First-principles data

We ran PBE+D3(BJ) on Br substituting for S (next to 3 Mo) in WMoS2Se2 (P3m1) (1 in 8) and found that its calculated largest energy gap near the Fermi level is 0.479 eV and its calculated ε(lowest unoccupied) − ε(highest occupied) is 0.000 eV. In experiments on WMoS2Se2 (alloy, P63/mmc), the optical gap is 1.74 eV (nanostructure, UV-Vis absorbance).

When a neutral Sr self-interstitial in SrBr2 (#62) (24-atom supercell) is calculated with RPBE, the calculated largest energy gap near the Fermi level is 3.200 eV and the calculated ε(lowest unoccupied) − ε(highest occupied) is 0.822 eV.

When ordered ZnS0.5Se0.5 (#156) is calculated with HSE06@PBE, the calculated largest energy gap near the Fermi level is 2.619 eV and the calculated ε(lowest unoccupied) − ε(highest occupied) is 2.619 eV.

We ran HSE06@PBE on substitutional Zn on the Cd site (next to 1 S and 3 Se) in ordered CdS0.5Se0.5 (#156) (1/16 substitution) and found that its calculated largest energy gap near the Fermi level is 1.627 eV and its calculated ε(lowest unoccupied) − ε(highest occupied) is 1.627 eV.

When YScTa2O8 (#3) is calculated with PBE, the calculated largest energy gap near the Fermi level is 4.164 eV and the calculated ε(lowest unoccupied) − ε(highest occupied) is 4.164 eV.

When substitutional Pb on the Sb site in trigonal Cs3Sb2Br9 (1/4 substitution) is calculated with HSE06, the calculated largest energy gap near the Fermi level is 2.402 eV and the calculated ε(lowest unoccupied) − ε(highest occupied) is 0.000 eV. As measured, undoped Cs3Sb2Br9 (P-3m1) has an optical gap of 2.3 eV (powder).

We ran HSE06@PBE on Sn2GeSiO8 (C2) and found that its calculated largest energy gap near the Fermi level is 3.468 eV and its calculated ε(lowest unoccupied) − ε(highest occupied) is 3.468 eV.

When a neutral vacant In site in ScInO3 (#194) (30-atom supercell) is calculated with HSE06, the calculated largest energy gap near the Fermi level is 3.132 eV, the calculated ε(lowest unoccupied) − ε(highest occupied) is 0.000 eV, the total spin magnetic moment of the cell is 3 Bohr magnetons and the largest on-site spin moment is 0.303 Bohr magnetons.

When Ba2LaSbO6 (#148) is calculated with HSEsol, the calculated largest energy gap near the Fermi level is 5.789 eV and the calculated ε(lowest unoccupied) − ε(highest occupied) is 5.789 eV.

We ran PBE on tetragonal TlInSe2 (I4/mcm) and found that its calculated largest energy gap near the Fermi level is 0.435 eV and its calculated ε(lowest unoccupied) − ε(highest occupied) is 0.435 eV. In the lab, TlInSe2 (I4/mcm) shows a band gap of 1.2 eV (indirect).

When RbNa2BO3 (#59) is calculated with LAK, the calculated largest energy gap near the Fermi level is 3.891 eV and the calculated ε(lowest unoccupied) − ε(highest occupied) is 3.891 eV.

We ran PBE on substitutional La on the Sr site in cubic SrTiO3 (1/8 substitution) and found that its calculated largest energy gap near the Fermi level is 2.052 eV and its calculated ε(lowest unoccupied) − ε(highest occupied) is 0.000 eV. In the lab, undoped SrTiO3 (Pm-3m) shows a band gap of 3.2 eV (powder, photoelectrochemical photocurrent spectrum).

We ran LDA on In3Ga3Se2Te4 (#8) and found that its calculated largest energy gap near the Fermi level is 0.508 eV and its calculated ε(lowest unoccupied) − ε(highest occupied) is 0.508 eV.

We ran WC on a neutral Zn vacancy (next to 3 S and 1 Se) in Zn5S4Se (I-4) (30-atom cell) (remark: doubtful: the moment doesn't fit the electron count, so bands are partly filled on this k-mesh) and found that its calculated largest energy gap near the Fermi level is 1.705 eV and its calculated ε(lowest unoccupied) − ε(highest occupied) is 0.000 eV.

When InGa2AlSb4 (#25) (-1.6% biaxial strain in the (001) plane, {001} in the parent tetragonal cell) is calculated with PBE+rVV10L, the calculated largest energy gap near the Fermi level is 0.244 eV and the calculated ε(lowest unoccupied) − ε(highest occupied) is 0.244 eV.

We ran LDA on a neutral F vacancy (next to 3 Li and 3 Na) in Na2LiF3 (P-3m1) (24-atom cell) and found that its calculated largest energy gap near the Fermi level is 5.188 eV and its calculated ε(lowest unoccupied) − ε(highest occupied) is 0.000 eV.